First-principles data

| formula | symmetry | case | theory | remark | result | observed |
|---|---|---|---|---|---|---|
| GaB₂NAs₂ | P3m1, no. 156 | - | PBEsol | - | bulk modulus 142 GPa | - |
| In₃AlGaPAs₄ | C2, no. 5 | -1.5% biaxial strain in the (100) plane | r2SCAN | - | energy relative to the unstrained cell 3.693 meV/atom; mean in-plane stress, positive in tension -1.535 GPa | - |
| CsHgInCl₆ | P312, no. 149 | - | PET-OMat-S (machine-learned potential) | - | bulk modulus 13 GPa | - |
| VGaO₃ | P6₃/mmc, no. 194 | - | LDA | - | density of states within about 0.2 eV of the Fermi level 0.942 states/eV per atom; spin polarisation near the Fermi level 99.98 %; largest spin moment on one atom 1.574 μB | - |
| Ti₅In₄Ga | P4/mmm, no. 123 | -1.5% uniaxial strain along [110] | PET-OMat-S (machine-learned potential) | - | volume 18.5 Å³/atom | - |
| Mg₂GeSe₄ | Fd3̄m, no. 227 | +0.75% biaxial strain in the (001) plane | HSE06 | - | computed smallest direct gap 0.193 eV; energy relative to the unstrained cell 0.539 meV/atom; mean in-plane stress, positive in tension 0.443 GPa | unstrained Mg2GeSe4 (orthorhombic, Pnma): band gap 2.02 eV (single crystal) |
| Gd2YMn4Sn4 | Immm | - | r2SCAN | not the ground state | density of states within about 0.4 eV of the Fermi level 0.663 states/eV per atom; spin polarisation near the Fermi level -51.83 %; largest spin moment on one atom 6.864 μB | - |
| Lu₆Cu₂ZnAg₃ | I4mm, no. 107 | - | r2SCAN | - | bulk modulus 81 GPa | - |
| Pb4ZnS4Se | R3m | - | r2SCAN | - | formation energy -0.62 eV/atom | - |
| C₃₀H₃₂N₂O₂ | P1̄, no. 2 | at 2 GPa | HSE06+D3(BJ) | doubtful: the cell isn't fully relaxed | computed band gap 1.36 eV | - |
| TiNb₃CN₃ | R3m, no. 160 | -4.5% biaxial strain in the (10-10) plane | PET-MAD-S 1.6 (machine-learned potential) | - | energy relative to the unstrained cell 55.55 meV/atom; mean in-plane stress, positive in tension -19.43 GPa | - |
| Nb₂C | P3̄m1, no. 164 | - | TPSS | - | density of states within about 0.2 eV of the Fermi level 0.420 states/eV per atom | - |
| Ta4Ir3 | P6/mmm | - | r2SCAN | - | volume 16.5 Å³/atom | - |
| NaCrS₂ | P3̄m1, no. 164 | - | r2SCAN | - | volume 18.0 Å³/atom | NaCrS2 (R-3m): volume 17.67 Å³/atom (4 K, diffraction) |
| Ba₅Al₆ | P6̄m2, no. 187 | - | r2SCAN | - | volume 32.6 Å³/atom | - |
| ScVTa₂O₈ | P2, no. 3 | +3% biaxial strain in the (001) plane, other dimensions held | PBEsol | - | density of states within about 0.4 eV of the Fermi level 0.307 states/eV per atom; spin polarisation near the Fermi level 99.99 %; largest spin moment on one atom 1.787 μB; energy relative to the unstrained cell 26.17 meV/atom; mean in-plane stress, positive in tension 12.14 GPa | - |
| AuSbSn | R3̄m, no. 166 | - | r2SCAN | doubtful: it relaxed to a cell whose proportions differ from the given one's by over 8% | density of states within about 0.2 eV of the Fermi level 0.399 states/eV per atom | - |
| Mg₁₂Zn₂In₃Ga | P6̄, no. 174 | +1% biaxial strain in the (10-10) plane | r2SCAN | - | lattice constant c 6.809 Å; density 3.642 g/cm³; mean distance to the nearest neighbour 2.873 Å; shortest distance from In to its first shell of neighbours 2.912 Å; longest distance from In to its first shell of neighbours 3.405 Å; strain normal to the (10-10) plane -0.770 % | - |
| In₆Al₂Sb₃As₅ | R3m, no. 160 | at 4 GPa | PET-MAD-S 1.6 (machine-learned potential) | - | volume 27.5 Å³/atom | - |
| CrPt₆Pb | P4/mmm, no. 123 | - | MACE-MPA-0 (machine-learned potential) | - | formation energy -0.15 eV/atom | - |
| Na₂MgSiS₄ | I4̄2m, no. 121 | on the lattice of Na2MgGeS4 | HSE06 | - | electron effective mass 0.28 m_e | - |
| Lu₂TaNbO₈ | P1̄, no. 2 | - | MS-PBEl | doubtful: it includes the strain energy of another functional's geometry | formation energy -3.12 eV/atom | - |
| VS₂H | R3m, no. 160 | +1% uniaxial strain along [1-100] | HSE06+D3 | doubtful | electron effective mass 0.88 m_e | - |
| Sr2Mn4Si3Ge | Amm2 | - | BEEF-vdW | - | magnetic moment 0.79 μB/atom | - |
| ZnInGaSe₃Te | P1, no. 1 | P1 order with 67% unlike pairs | PBEsol | - | formation energy -0.51 eV/atom | - |
| H₃Te₂ | P1, no. 1 | - | B3LYP | - | computed band gap 2.74 eV | - |
| HfNb₂P | Cmcm, no. 63 | - | r2SCAN | - | longest distance from Nb to its first shell of neighbours 3.175 Å | - |
| SnSiO₄ | Cmmm, no. 65 | - | HSE06 | - | computed smallest direct gap 4.015 eV | - |
| RbGaTe₂ | Ama2, no. 40 | - | PBEsol | - | volume 42.1 Å³/atom | - |
| BaCrO₄ | I4₁/a, no. 88 | -0.5% uniaxial strain along [100] | r2SCAN | - | lattice constant c 13.24 Å; density 4.463 g/cm³; mean distance to the nearest neighbour 1.841 Å; shortest distance from Cr to its first shell of neighbours 1.656 Å; longest distance from Cr to its first shell of neighbours 1.657 Å; mean transverse strain 0.219 % | unstrained BaCrO4 (orthorhombic, Pnma): density 4.498 g/cm³ (288 K) |
| Pd₃ZnO₆ | Cmmm, no. 65 | -1.5% uniaxial strain along [010] | PBEsol | - | computed smallest direct gap 0.297 eV | - |
| Pd₂BiTe | P6̄m2, no. 187 | - | BLYP | - | density of states within about 0.2 eV of the Fermi level 0.564 states/eV per atom; mean Fermi velocity 5.341 10⁵ m/s | - |